Simulation summary

ordered AuGaS0.5Se1.5 [C2] was studied in LDA, where its theoretical min. direct gap equals 0.322 eV.

CdS [P6_3mc] (P = 3 GPa) was studied in PBE0, where its theoretical min. direct gap equals 2.946 eV. In the lab, CdS (F-43m) at ambient pressure shows a band gap of 2.5 eV.